Calculated properties

In2CuAgSeSTe2 (P1, #1)
functional: PBEsol
E_form: -0.30 eV atom⁻¹

Zn3HgBe2O6 (P3m1, #156)
functional: MACE-MPA-0 (machine-learned potential)
E_form: -1.61 eV atom⁻¹

AgGaO2 (I-42d)
functional: r2SCAN
E_form: -1.33 eV atom⁻¹

Al6Ni4NbTa (I4/mmm, #139)
functional: PET-OMat-S (machine-learned potential)
E_form: -0.54 eV atom⁻¹

Hf6TeSe3 (Amm2, #38)
functional: SCAN
remark: doubtful: it includes the strain energy of another functional's geometry
E_form: -0.91 eV atom⁻¹

SnIrNb (F-43m, #216)
functional: RPA@r2SCAN
E_form: -0.61 eV atom⁻¹

trigonal Ge2Bi2Te5
functional: HSE06
remark: doubtful: it includes the strain energy of another functional's geometry
E_form: -0.15 eV atom⁻¹
experiment: formation enthalpy = -210 kJ/mol (powder, 298 K, EMF of concentration cells)

CuYSrSe3 (Cmcm, #63)
functional: HSE06
E_form: -1.79 eV atom⁻¹

V3CN2 (Amm2)
functional: HSE06
remark: doubtful: it includes the strain energy of another functional's geometry
E_form: -0.80 eV atom⁻¹

LiSc2NbO6 (R3)
functional: RPA@r2SCAN
E_form: -3.25 eV atom⁻¹

Al3In2As4Sb (Cm, #8)
functional: r2SCAN+D3(BJ)-ATM
E_form: -0.44 eV atom⁻¹

L10 IrNb
functional: MS2
E_form: -0.55 eV atom⁻¹

GeGaSbSe (P3m1)
functional: RPA@r2SCAN
E_form: -0.27 eV atom⁻¹

Al2PtCo (P2_1, #4)
functional: PET-OMat-S (machine-learned potential)
E_form: -0.73 eV atom⁻¹

Au2CaSiSe2Te2 (C2)
functional: PBEsol
E_form: -0.47 eV atom⁻¹

Cu2AgNi (P4mm, #99)
functional: optB86b-vdW
E_form: 0.10 eV atom⁻¹

ScCuAl2 (P4/mmm)
functional: r2SCAN
E_form: -0.38 eV atom⁻¹

stannite SnHgCu2Se4
functional: WC
remark: doubtful: it includes the strain energy of another functional's geometry
E_form: -0.25 eV atom⁻¹

chalcopyrite lithium indium disulfide
functional: SCAN
remark: doubtful: it includes the strain energy of another functional's geometry
E_form: -1.14 eV atom⁻¹

AlZnLa (Ima2, #46)
functional: vdW-DF2
remark: doubtful: it includes the strain energy of another functional's geometry
E_form: -0.45 eV atom⁻¹

Y4P3Se (I4/mmm, #139)
functional: PBEsol
E_form: -1.80 eV atom⁻¹

InZnLaSr (F-43m, #216)
functional: r2SCAN+SOC
E_form: -0.42 eV atom⁻¹

CoNiAl2 (Cm)
functional: r2SCAN
E_form: -0.46 eV atom⁻¹

ScLuSe2 (R3m, #160)
functional: PET-MAD-S 1.6 (machine-learned potential)
E_form: -1.81 eV atom⁻¹